DFT results

With GGA-PBEsol, we obtain for KF (potassium fluoride) (space group Fm-3m, no. 225) (+0.5% [111] uniaxial strain) a low-frequency dielectric constant of 6.0. In experiments on unstrained KF (NaCl type, Fm-3m), the static permittivity is 5.5 (infrared reflectivity oscillator fit).

With PET-OMAD-S (machine-learned potential), we obtain for ordered Mg₀.₅Cd₀.₅S₀.₅Se₀.₅ (space group Pmm2, no. 25) a V/N of 25.3 Å3/atom.

Calculations on ScPb2AsS6 (space group Fm-3m) with GGA-PBEsol yield a V/N of 21.9 Å3/atom.

With GGA-PBE, we obtain for cubic molybdic anhydride a lowest q = 0 optical phonon frequency ν_opt (minus sign if imaginary) of -388.3 cm-1.

Calculations on ordered In₀.₅Al₀.₅Sb (space group Cm, no. 8) (under biaxial strain of -1.5% in the (010) plane) with GGA-PBEsol yield a V/N of 31.2 Å3/atom.

Calculations on a free-standing 2D crystal of ordered W₀.₅Mo₀.₅S₂ (uniaxial strain of +1.5% in the sheet plane, transverse to the shortest primitive vector) with revPBE+SOC yield an E_vac − E_CBM of 4.18 eV.

Calculations on Mn₃S₂Se (space group I-4m2, no. 119) (under biaxial strain of -2.4% in the (001) plane) with GGA-PBE (remark: not the ground state) yield a N(E) within ~0.2 eV of E_F of 0.346 states/eV per atom, a spin polarization P close to the Fermi level of -30.47 %, a largest on-site spin moment of 4.344 Bohr magnetons, an energy difference ΔE with respect to the unstrained lattice of 4.063 meV/atom and an average in-plane stress (σ_xx + σ_yy)/2 (tensile > 0) of -1.033 GPa.

Calculations on Ba₂O₆SnZr (space group P4/mmm, no. 123) with HSE06@PBE yield a computed E_gap of 3.96 eV. Experimentally, BaZr0.5Sn0.5O3 (alloy, Pm-3m) has a band gap of 4.2 eV (UV-vis diffuse reflectance at room temperature).

Calculations on Ba2HfZrO6 (space group P4/mmm) (at 1.5 GPa) with PBE0@PBE yield a computed minimum direct energy gap of 6.101 eV.

Calculations on Ni₃O₅Zn₂ (space group R-3m, no. 166) (without spin polarization) with GGA-PBE yield a unit-cell edge length a of 3.005 Å, a c-axis length of 36.42 Å, a ρ of 6.767 g/cm3 and an average nearest-neighbor distance ⟨d_NN⟩ of 2.108 Å.

Calculations on MgAl2ZrO6 (space group Pmma) (Pmma order with 33% unlike pairs) with MACE-MPA-0 (machine-learned potential) yield a formation energy per atom of -3.07 eV/atom.

With GGA-PBEsol, we obtain for inverse Heusler Fe₂NiSi (under an applied pressure of 10 GPa) a N(E) within ~0.2 eV of E_F of 1.020 states/eV per atom, a mean carrier speed at the Fermi energy of 2.704 10⁵ m/s, a spin polarization P close to the Fermi level of -50.15 % and a largest on-site spin moment of 2.384 Bohr magnetons.

With GGA-PBEsol, we obtain for CoSbS (cobalt sulfoantimonide) (space group P2₁3, no. 198) (remark: without LO-TO splitting) a highest-frequency Γ mode without LO–TO splitting of 350 cm-1.

With MACE-MPA-0 (machine-learned potential), we obtain for ordered PbTi₀.₅Zr₀.₅O₃ (space group P4/mmm, no. 123) a V/N of 13.8 Å3/atom.

Calculations on ordered In₀.₂₅Ga₀.₅Al₀.₂₅Sb (space group R3m, no. 160) (-3% [11-20] uniaxial strain) with GGA-PBEsol yield a c-axis length of 43.42 Å, a ρ of 5.354 g/cm3, an average nearest-neighbor distance ⟨d_NN⟩ of 2.665 Å, a shortest Ga nearest-neighbour distance of 2.648 Å, a longest Ga bond length in the first coordination shell of 2.680 Å and an average transverse strain of 0.755 %.

With GGA-PBE, we obtain for Ni₄Sn₂Sr (space group I4/mcm, no. 140) a unit-cell edge length a of 7.894 Å and a c-axis length of 7.784 Å. When Ni4Sn2Sr (I4/mcm) is measured, a = 7.892, c = 7.748 Å (cell quoted from ICSD entry 418131).

Calculations on CNTiV (space group R3m, no. 160) with GGA-PBEsol yield a ρ of 5.719 g/cm3, an average nearest-neighbor distance ⟨d_NN⟩ of 2.069 Å, a unit-cell edge length a of 2.944 Å, a c-axis length of 14.49 Å and a V-site bond length averaged over the 6 nearest neighbours of 2.068 Å.

Calculations on Cr₃KO₈ (space group C2/m, no. 12) (+1% [001] uniaxial strain) with DFT-LDA yield a largest on-site spin moment of 1.708 Bohr magnetons.

Calculations on NiPtSi₄V₂ (space group Pm, no. 6) with PET-OMat-S (machine-learned potential) yield a lowest q = 0 optical phonon frequency ν_opt (minus sign if imaginary) of 120.2 cm-1.

Calculations on cubic PbTiO3 (space group Pm-3m) with MACE-MPA-0 (machine-learned potential) yield a lowest q = 0 optical phonon frequency ν_opt (minus sign if imaginary) of -176.2 cm-1.

Calculations on 2H delafossite copper(I) gallium oxide (under biaxial strain of -0.5% in the (0001) plane) with HSE06+D3(BJ) yield a computed minimum direct energy gap of 3.554 eV. Experimentally, unstrained CuGaO2 (Pna21) has a band gap of 1.47 eV (powder, diffuse reflectance absorption edge).

With HSE03, we obtain for C₄Si₃V (space group P3m1, no. 156) (with the lattice vectors of ZrSi₃C₄) a largest on-site spin moment of 0.928 Bohr magnetons.

With GW (G0W0 from PBE), we obtain for InAl2As3 (space group P3m1) a computed E_gap of 1.34 eV.

Calculations on PbSi2N4 (space group I-42d) with GFN1-xTB (tight binding) yield a single-crystal elastic constant C33 of 196.5 GPa, a single-crystal elastic constant C44 of 79.54 GPa, a Poisson's ratio from the Hill-averaged bulk and shear moduli of 0.294, a polycrystalline P-wave velocity of 6.054 km s⁻¹, a polycrystalline shear wave velocity of 3.271 km s⁻¹ and a Debye temperature (elastic) of 467.8 K.

Calculations on Zn4S3Se (space group Cmmm) with GGA-PBE yield a V/N of 17.4 Å3/atom.

With PET-OMAD-S (machine-learned potential), we obtain for orthorhombic CaCl2 (space group Pnnm) (+1.2% biaxial strain in the (010) plane) a V/N of 27.8 Å3/atom. In the lab, unstrained CaCl2 (Pnnm) shows a volume of 28.09 Å³/atom (diffraction).

With GGA-PBE, we obtain for ordered BaZr₀.₅Ti₀.₅O₃ (space group P4/mmm, no. 123) (+1% [110] uniaxial strain) a unit-cell edge length a of 4.169 Å, a c-axis length of 8.216 Å, a ρ of 5.928 g/cm3, an average nearest-neighbor distance ⟨d_NN⟩ of 2.203 Å, a shortest Ba nearest-neighbour distance of 2.866 Å and a longest Ba bond length in the first coordination shell of 2.988 Å.

With rev-vdW-DF2, we obtain for ordered Mo₀.₇₅W₀.₂₅Te₂ (space group Imm2, no. 44) (under biaxial strain of +2% in the (010) plane) a V/N of 26.1 Å3/atom.

Calculations on HgI₆Pb₂ (space group P3m1, no. 156) with DFT-LDA yield a conduction-band effective mass of 0.59 m0.

Calculations on In2Ga3AlN6 (space group Pm) (+0.75% biaxial strain in the (001) plane) with GGA-PBE yield a computed E_gap of 0.59 eV.

Calculations on ordered In₀.₇₅Al₀.₂₅Sb (space group Pm, no. 6) (-1% [100] uniaxial strain) with SevenNet-l3i5 (machine-learned potential) yield an energy difference ΔE with respect to the unstrained lattice of 0.408 meV/atom and a uniaxial stress σ (positive in tension) of -0.372 GPa.

Calculations on a free-standing 2D crystal of Bi₅SbTe₉ (both in-plane lattice constants changed by +1%) with HSEsol yield an E_vac − E_CBM of 4.55 eV.